Computed values

- GaAl₂As₂Sb (space group P3m1): PET-MAD-S 1.6 (machine-learned potential) C44 32.13 GPa, ν_VRH 0.255, Vickers hardness predicted by an empirical model 5.291 GPa, longitudinal wave velocity of the polycrystalline aggregate 4.934 km/s, transverse acoustic velocity v_T in polycrystalline form 2.830 km/s, Θ_D (elastic) 320.1 K
- Ba₄AsSe₂Cl (space group P2/m): PBEsol lowest q = 0 optical phonon frequency ν_opt (minus sign if imaginary) 48.87 cm-1
- CuInAu₂Sn₂ (space group R3m): HSEsol N(E) within ~0.2 eV of E_F 0.275 states/eV per atom
- Mn₂FeSn (space group F4̄3m): HSE03 computed energy band gap 0.00 eV
- SrPbZnO₂ICl (space group Cm): HSE06 D_calc 5.477 g/cm³, mean NN distance 2.351 Å, lattice parameter along the a axis 11.46 Å, b-axis length 4.043 Å, lattice parameter c 8.329 Å, lattice parameter β (conventional cell) 119.4 °
- Lu2Si2O7 (space group P21/c): PBEsol (remark: without LO-TO splitting) highest optical phonon frequency at Γ 1124 cm-1
- TaSnS₃Se (space group P3m1): rVV10 ΔH_f -0.56 eV/atom
- Mg₃Ge₂CN₆ (space group C2/m): TASK hole eff. mass (directional harmonic avg.) 0.970 m0
- Na₂SnGeCl₆ (space group R3), -0.5% [11̄00] uniaxial strain: r2SCAN energy difference ΔE with respect to the unstrained lattice 0.021 meV/atom, stress along the uniaxial loading direction (positive for tension) -0.046 GPa
- YNiAuZn (space group R3m), (0001) in-plane biaxial strain of +1.5%: SevenNet-l3i5 (machine-learned potential) energy difference ΔE with respect to the unstrained lattice 3.435 meV/atom, mean in-plane normal stress in the tension-positive convention 1.941 GPa
- Pt3Zn5 (space group Cmmm): MACE-MPA-0 (machine-learned potential) ΔH_f -0.46 eV/atom
- LaRuIrGa₂ (space group I4̄m2): HSE06 ΔH_f -0.74 eV/atom
- GaAl3N4 (space group R3m), at 8 GPa: GW (G0W0 from HSE06) computed E_g^dir 5.385 eV [lab value: Al0.75Ga0.25N (alloy, wurtzite, P63mc): band gap = 5.25 eV (film, 300 K, deep-UV photoluminescence)]
- LiPtGa2 (space group Fm-3m): LDA N(E) within ~0.2 eV of E_F 0.222 states/eV per atom, average v_F 10.81 10⁵ m/s
- SrPtGa₂Si (space group I4mm): PET-OMAD-S (machine-learned potential) C44 45.98 GPa, ν_VRH 0.309, longitudinal wave velocity of the polycrystalline aggregate 4.127 km/s, transverse acoustic velocity v_T in polycrystalline form 2.169 km/s, Θ_D (elastic) 268.6 K
- ZrCo₂Sb₂ (space group I4/mmm): r²SCAN+rVV10 volume 17.7 Å^3/atom
- TiRuCoGa (space group F4̄3m), under 2 GPa: SevenNet-0 (machine-learned potential) lowest q = 0 optical phonon frequency ν_opt (minus sign if imaginary) 118.5 cm-1
- As₅P₃ (space group P1): PET-OMat-S (machine-learned potential) (remark: doubtful: it includes the strain energy of another functional's geometry) ΔH_f 0.06 eV/atom
- MgLa₄Al (space group P4/mmm): PET-MAD-S 1.6 (machine-learned potential) (remark: doubtful: it relaxed to a cell whose proportions differ from the given one's by over 8%; without LO-TO splitting) highest optical phonon frequency at Γ 207 cm-1
- Lu₂SnSe (space group R3̄m): HSE06 N(E) within ~0.2 eV of E_F 0.306 states/eV per atom, average v_F 5.675 10⁵ m/s
- NaBiSe₂ (space group R3̄m): DD-r²SCANH+SOC computed energy band gap 1.28 eV
- V₃PdCu (space group Fmm2): HISS N(E) within ~0.4 eV of E_F 0.532 states/eV per atom
- HgRh₂O₄ (space group Fd3̄m): PET-MAD-S 1.6 (machine-learned potential) lowest q = 0 optical phonon frequency ν_opt (minus sign if imaginary) 69.16 cm-1, lattice thermal conductivity at room temperature, averaged over x, y and z 5.577 W/m·K, mean phonon thermal conductivity κ_ph at room temperature, excluding phonon-isotope scattering 5.584 W/m·K
- Ba₃SiO (space group Imma), under 3 GPa: HSE06 computed E_g^dir 0.291 eV